We ran PBEsol+D3(BJ) on Cs2AgAuI3Cl3 in Fmm2 and found that its theoretical E_gap is 0.9 eV.
When cubic perovskite KTaO3 (+1.6% biaxial strain in the (111) plane) is calculated with DFT (PBE) (remark: doubtful), the directionally averaged hole effective mass (harmonic mean) is 1.494 mₑ.
When rubidium calcium hydride (Rb2CaH4) in I4/mmm (-2% biaxial strain in the (110) plane) is calculated with mBJ (remark: doubtful), the effective mass of electrons is 1.03 mₑ.
We ran HSEsol on GeSi5 in Pmma and found that its theoretical E_gap is 1.1 eV.
When Al4PAs2Sb in Amm2 is calculated with PBEsol+D3(BJ), the effective mass of electrons is 0.25 mₑ.
We ran DFT (PBEsol) on cadmium copper sulfide (CdCuS2) in P3m1 and found that its average DOS within approximately ±0.2 eV of the Fermi level is 0.535 states/eV per atom.
We ran r2SCAN meta-GGA on WTaCo6 in P-6m2 and found that its net magnetic moment μ is 0.4 μB per atom.
When yttrium scandium gallium nitride (Y6ScGaN8) in P2/m is calculated with DFT (PBEsol), the lattice parameter a is 5.866 Å, the lattice parameter b is 3.347 Å, the lattice parameter c is 11.02 Å, the density is 5.913 g/cm3, the mean nearest-neighbour distance is 2.336 Å and the β angle of the conventional unit cell is 99.39 degrees.
We ran PW91 on fcc Ti and found that its atomic volume is 17 Å3/atom. Measurements on Ti (P63/mmc) find a volume of 17.64 Å³/atom (diffraction).
We ran MACE-MPA-0 (machine-learned potential) on hcp Co (remark: without LO-TO splitting) and found that its highest phonon wavenumber at q = 0 (without LO–TO splitting) is 246 1/cm.
We ran TASK on cadmium mercury telluride (Cd5Hg3Te8) in Cm and found that its effective mass of electrons is 0.08 mₑ.
We ran PET-OMat-S (machine-learned potential) on Li2VSe2 in Fmm2 (-2% biaxial strain in the (001) plane) and found that its atomic volume is 20 Å3/atom.
When potassium chromium oxide (KCrO2) in C2/m (-1% biaxial strain in the (100) plane) is calculated with DFT (PBEsol), the atomic volume is 12 Å3/atom. In experiments on unstrained KCrO2 (R-3m), the volume is 11.97 Å³/atom (diffraction).
We ran SCAN on PdNi3GeSi3 in Pm and found that its average DOS within approximately ±0.2 eV of the Fermi level is 0.287 states/eV per atom.
We ran PET-OMat-S (machine-learned potential) on Ag6SiWO8 in R3 and found that its lowest ω_opt(Γ) (< 0 if imaginary) is 40.73 1/cm.
When cadmium zinc oxide (CdZn5O6) in P31m is calculated with PBE+D4, the theoretical minimum direct band gap is 0.431 eV.
We ran PET-OMat-S (machine-learned potential) on Zr3P2S3 in P-62m and found that its elastic constant C11 is 217.3 GPa, its elastic constant C12 is 104.7 GPa, its elastic constant C13 is 29.00 GPa, its elastic constant C33 is 131.3 GPa and its elastic constant C44 is -120.3 GPa.
When Sn2CS in P63/mmc is calculated with PET-OMAD-S (machine-learned potential), the lowest ω_opt(Γ) (< 0 if imaginary) is 21.05 1/cm.
When tungsten molybdenum oxide (WMoO6) in P21 is calculated with DFT (PBEsol), the atomic volume is 14 Å3/atom.
We ran HSE06@PBE on hexagonal LiZnSb (at 1.5 GPa) and found that its theoretical minimum direct band gap is 1.036 eV.
When vanadium tantalum niobium oxide (V2TaNbO8) in Immm is calculated with revPBE, the average DOS within approximately ±0.4 eV of the Fermi level is 0.513 states/eV per atom, the near-E_F spin polarization is 89.60 % and the largest single-site spin moment (m_max) is 1.392 μB.
We ran DFT (PBEsol) on Nb4AsP3 in C2 (+2% uniaxial strain along [010]) and found that its atomic volume is 16 Å3/atom.
We ran MACE-MPA-0 (machine-learned potential) on PbSi2Ge3 in I-4m2 (on the lattice of SnSi2Ge3) (remark: without LO-TO splitting) and found that its highest phonon wavenumber at q = 0 (without LO–TO splitting) is 324 1/cm.
When InAlSeTe in P3m1 (+0.8% biaxial strain in the (0001) plane) is calculated with DFT-LDA, the effective mass of electrons is 0.10 mₑ.